With WC, we obtain for MgLu2SiO6 (I4/m) a hole eff. mass (directional harmonic avg.) of 2.093 m_e.
With DFT-PBEsol, we obtain for intermetallic MgAlIn2 (I-4m2) ((001) biaxial strain, ε_∥ = +3%, ε_⊥ = 0) (remark: without LO-TO splitting) a top zone-centre optical mode of 178 cm⁻¹.
Calculations on Cu2ZnSnSe2S2 (Cmm2) with MACE-MPA-0 (machine-learned potential) yield a heat of formation of -0.43 eV per atom.
Calculations on CuAu-ordered In0.5Ga0.5P (P-4m2) (+0.5% [001] uniaxial strain) with hybrid DFT (HSE06) yield a calculated lowest direct band-gap energy E_dir of 1.784 eV. Experimentally, unstrained In0.5Ga0.5P (alloy, F-43m) has a band gap of 1.9 eV (295 K).